Computed values

[r2SCAN] rhombohedral zinc indium aluminum oxide (Zn3InAlO6) (#160), (01-12) face (remark: may be polar): surface energy γ = 1.5 J m⁻²
[r2SCAN] cubic GaMo4Se4S4 (#216): density ρ = 5.76 g/cm³, energy relative to the most stable decomposition products = -22 meV atom⁻¹, atomization energy per atom = 4.48 eV per atom
[HSE06] orthorhombic calcium silver bismuth telluride (Ca2AgBiTe4) (#65): theoretical minimum direct energy gap = 1.67 eV
[r2SCAN] tetragonal Ag2CdSiTe4 (#82), (121) face: surface energy γ = 0.3 J m⁻²
[r2SCAN+rVV10] tetragonal MgSiN2 (magnesium silicon nitride) (#92): density ρ = 3.09 g/cm³, energy relative to the most stable decomposition products = 28 meV atom⁻¹, atomization energy per atom = 5.45 eV per atom [observed: MgSiN2 (Pna21): density = 3140 kg/m³, or 3.14 g/cm³ (ceramic, 300 K)]
[PBEsol] tetragonal zirconium molybdenum nitride (Zr2MoN2) (#139): shear modulus of elasticity = 124 GPa, Young's modulus (Y) = 318 GPa
[PBEsol] triclinic Rb4La2BiSbF16 (#1): formation energy = -3.1 eV per atom
[derived from AMSET without the carriers' screening of phonons (r2SCAN's bands fitted to HSE06's, with spin-orbit coupling), and from the phonons' Boltzmann equation (r2SCAN+rVV10)] cubic MgTe (magnesium telluride) (#225), temperature: 300: peak n-type ZT at 900 K with the lattice thermal conductivity scaled from 300 K = 0.56
[PBEsol, from the optical spectrum] Cu5S2Cl3 (C2), wavelength: 555, thickness: 200: Drude plasma frequency = 2.27 eV
[r2SCAN+rVV10] tetragonal Y-Ru-Bi compound Y5Ru2Bi (#140): density ρ = 6.99 g/cm³, energy relative to the most stable decomposition products = 23 meV atom⁻¹, atomization energy per atom = 5.21 eV per atom, DOS(EF) = 0.84 per eV per atom
[r2SCAN] monoclinic Ti6CN5 (#12): magnetic moment per atom = 0.0 μB/atom
[PBEsol] Ta2Si (I4/mcm): shear modulus of elasticity = 120 GPa, Young's modulus (Y) = 306 GPa
[G0W0 with the Bethe-Salpeter equation (from r2SCAN)] monoclinic YSbO4 (#15): lowest direct exciton energy (G0W0+BSE) = 4.43 eV, theoretical exciton binding energy included in the optical gap = 0.37 eV
[strained cells' stresses (r2SCAN+D4)] hexagonal ZrI2 (zirconium diiodide) (#194), temperature: 600, bands: hse06, carriers: electrons, doping: 19: longitudinal elastic modulus (AMSET input) = 49 GPa
[r2SCAN] cubic zirconium nickel aluminum nitride (Zr3NiAl2N) (#227): magnetic moment per atom = 0.0 μB/atom
[r2SCAN+U] 4H-BaSrMn2O6: shear modulus of elasticity = 87 GPa, Young's modulus (Y) = 215 GPa
[r2SCAN+rVV10] orthorhombic Si2ON2 (disilicon dinitride oxide) (#36): V/N = 12 Å3/atom [observed: volume = 11.82 Å³/atom (diffraction)]
[r2SCAN] orthorhombic Be3SeS2 (#44): κph,a (300 K, r2SCAN BTE) = 54.33 W/m·K, lattice contribution to the thermal conductivity along b at room temperature (Boltzmann transport, r2SCAN meta-GGA) = 78.28 W/m·K, lattice thermal conductivity along the c axis at room temperature (BTE, r2SCAN) = 54.61 W/m·K, phonon mean free path at 50% cumulative lattice thermal conductivity at room temperature (BTE, r2SCAN) = 231.5 nm, isotropic average of the lattice thermal conductivity tensor at room temperature without isotopic disorder (phonon Boltzmann equation, r2SCAN meta-GGA) = 74.62 W/m·K, r2SCAN BTE 4ph share of heat-carrying phonon scattering at room temperature = 3.5 %
[r2SCAN] trirutile Al2TeO6: density ρ = 5.32 g/cm³, energy relative to the most stable decomposition products = -128 meV atom⁻¹, atomization energy per atom = 5.32 eV per atom
[r2SCAN+rVV10] rhombohedral KAsS2 (#148): shear modulus of elasticity = 8 GPa, Young's modulus (Y) = 22 GPa
[r2SCAN] tetragonal Re-Al compound Re2Al (#139), (107) face: vacuum work function = 4.3 eV
[r2SCAN+rVV10] trigonal neodymium scandium indium oxide (Nd2ScInO6) (#157): formation energy = -3.3 eV per atom
[r2SCAN+rVV10] CuAu-ordered Ga2AsP: density ρ = 4.79 g/cm³, energy relative to the most stable decomposition products = 8 meV atom⁻¹, atomization energy per atom = 3.64 eV per atom
[Boltzmann equation in the hybrid HSE06] tetragonal ZnSbAsO6 (#102), temperature: 300: κl,avg (HSE06, T = 300 K) = 17.0 W/m·K, HSE06-BTE phonon thermal conductivity at room temperature, minimised over all directions = 16.90 W/m·K, max/min LTC anisotropy at room temperature (DFT-HSE06 + BTE) = 1.01, average fractional linewidth Γ/ω at room temperature from the HSE06 phonon BTE = 1.14 %, fractional contribution of the wave-like channel to κph at room temperature (BTE, HSE06 force constants) = 2.51 %